Simulation summary

In experiments on undoped InSe (P-6m2), the band gap is 1.31 eV (4 K, near-band-edge photoluminescence peak).
Task: estimate the HSE06+D3(BJ) result for Co substituting for In (site 2 of 2) in epsilon-InSe (space group P-6m2) (1 in 16).
Answer: calculated largest energy gap near the Fermi level 0.653 eV, calculated energy gap between occupied and unoccupied states 0.048 eV, net magnetic moment of the simulation cell (spin only) 2 Bohr magnetons and largest on-site spin moment 2.429 Bohr magnetons